{"compound": "trigonal NbCu2As2", "space_group": "P-3m1", "method": "HSE12s", "DOS within ~0.2 eV of EF [states/eV per atom]": 0.527}
{"compound": "TiCu2Al", "space_group": "Fm-3m", "method": "r2SCAN", "DOS within ~0.2 eV of EF [states/eV per atom]": 0.406, "average electron speed at the Fermi level [10⁵ m/s]": 5.191, "Drude plasma energy ħω_p averaged over directions [eV]": 4.861, "bulk resistivity × MFP, directional mean [10⁻¹⁶ Ω m²]": 11.45}
{"compound": "V2Al", "space_group": "Cmcm", "method": "r2SCAN", "DOS within ~0.2 eV of EF [states/eV per atom]": 0.812}
{"compound": "L12 Fe3Pt", "space_group": "Pm-3m", "system": "+3% biaxial strain in the (111) plane", "method": "r2SCAN", "DOS within ~0.2 eV of EF [states/eV per atom]": 0.598, "average electron speed at the Fermi level [10⁵ m/s]": 3.910, "spin polarisation in the vicinity of the Fermi level [%]": -62.94, "maximum atom-resolved spin moment [Bohr magnetons]": 3.110, "ΔE vs. the undeformed cell [meV/atom]": -7.673, "average of the two in-plane principal stresses (tension taken as positive) [GPa]": 1.536, "measured": "unstrained Fe3Pt (Pm-3m): ordered moment = 2.7 μB (for Fe)"}
{"compound": "orthorhombic GaTiSi", "space_group": "Cmcm", "system": "+1.6% strain along the [010] axis, no transverse cell relaxation", "method": "r2SCAN", "DOS within ~0.2 eV of EF [states/eV per atom]": 0.496, "ΔE vs. the undeformed cell [meV/atom]": 2.128, "σ_uniaxial (tensile > 0) [GPa]": 2.744}
{"compound": "YAg2Zn2", "space_group": "I4/mmm", "system": "-2.4% biaxial strain in the (110) plane", "method": "HSEsol", "DOS within ~0.2 eV of EF [states/eV per atom]": 0.430, "ΔE vs. the undeformed cell [meV/atom]": 12.18, "average of the two in-plane principal stresses (tension taken as positive) [GPa]": -4.326}
{"compound": "rhombohedral PdInAu2Sb2", "space_group": "R3m", "method": "rev-vdW-DF2", "DOS within ~0.2 eV of EF [states/eV per atom]": 0.491}
{"compound": "orthorhombic ZrHfAs2S2", "space_group": "Imm2", "method": "PBEsol", "DOS within ~0.2 eV of EF [states/eV per atom]": 0.169, "isotropic shear modulus μ (Hill approximation) [GPa]": 74.73, "E_VRH [GPa]": 183.9, "νH": 0.230, "polycrystalline longitudinal sound velocity [km/s]": 5.420, "isotropic aggregate VS [km/s]": 3.209}
{"compound": "Co3GeAl2", "space_group": "P4/mmm", "method": "HSE06", "DOS within ~0.2 eV of EF [states/eV per atom]": 0.264, "spin polarisation in the vicinity of the Fermi level [%]": 1.95, "isotropic shear modulus μ (Hill approximation) [GPa]": 88.47, "E_VRH [GPa]": 224.1, "elastic stiffness constant C11 [GPa]": 271.2, "elastic stiffness constant C12 [GPa]": 109.7}
{"compound": "HfWSn", "space_group": "I4/mmm", "method": "HSE06", "DOS within ~0.2 eV of EF [states/eV per atom]": 0.285, "elastic stiffness constant C11 [GPa]": 144.1, "elastic stiffness constant C12 [GPa]": 146.8, "elastic stiffness constant C13 [GPa]": 105.0, "elastic stiffness constant C33 [GPa]": 309.5, "elastic stiffness constant C44 [GPa]": 31.99}
{"compound": "InRhPdZn", "space_group": "F-43m", "system": "on the lattice of CdRhPdZn", "method": "LDA (VWN)", "DOS within ~0.2 eV of EF [states/eV per atom]": 0.494, "average electron speed at the Fermi level [10⁵ m/s]": 5.314}
{"compound": "trigonal V3Ta2WC3", "space_group": "P3m1", "method": "HSE06", "DOS within ~0.2 eV of EF [states/eV per atom]": 0.334}
{"compound": "NaLaYAg", "space_group": "P4mm", "method": "r2SCAN", "DOS within ~0.2 eV of EF [states/eV per atom]": 0.986, "Drude plasma energy ħω_p averaged over directions [eV]": 2.878, "in-plane Drude plasma frequency [eV]": 3.119, "free-carrier plasma energy in the c direction [eV]": 2.322, "bulk resistivity × MFP, directional mean [10⁻¹⁶ Ω m²]": 18.02, "ρ0λ within the basal plane [10⁻¹⁶ Ω m²]": 15.47}
{"compound": "ScCu5S", "space_group": "P4/mmm", "method": "r2SCAN", "DOS within ~0.2 eV of EF [states/eV per atom]": 0.487}
{"compound": "orthorhombic Cu2NiAl", "space_group": "Pmm2", "system": "in the unit cell of IrNiCu2", "method": "PBEsol", "DOS within ~0.2 eV of EF [states/eV per atom]": 0.429, "average electron speed at the Fermi level [10⁵ m/s]": 5.625, "Drude plasma energy ħω_p averaged over directions [eV]": 6.299, "bulk resistivity × MFP, directional mean [10⁻¹⁶ Ω m²]": 8.567}
{"compound": "tetragonal TlRh2CaSi", "space_group": "I4mm", "system": "at a pressure of 5 GPa", "method": "r2SCAN", "DOS within ~0.2 eV of EF [states/eV per atom]": 0.377}